Compound & Space group & System & experiment & Functional & Cell volume per atom [Å³/atom] \\
\hline
monoclinic TiNbVSi$_6$ & No. 3 & - & - & r²SCAN & 13.7 \\
rock-salt PbTe & Fm-3m & -2% biaxial strain in the (001) plane & unstrained PbTe (Fm-3m): volume = 33.36 Å³/atom (120 K, diffraction) & LDA & 30.8 \\
monoclinic ScGaO$_3$ & No. 12 & - & - & MACE-MPA-0 (machine-learned potential) & 12.1 \\
monoclinic InSc$_2$BN$_4$ & No. 8 & - & - & PBEsol & 12.3 \\
cubic Si$_7$C & No. 215 & (111) plane strained biaxially by +0.8% & - & PET-OMat-S (machine-learned potential) & 17.7 \\
cubic AuSn$_2$ & No. 225 & - & AuSn2 (Pbca): volume = 23.88 Å³/atom (diffraction) & MS2 & 24.5 \\
rock-salt SnTe & No. 225 & external pressure of 0.5 GPa & SnTe (Fm-3m) at ambient pressure: volume = 31.45 Å³/atom (diffraction) & LDA & 30.2 \\
hexagonal Hf$_3$Co$_3$GeSi$_2$ & No. 189 & - & - & PBE & 14.8 \\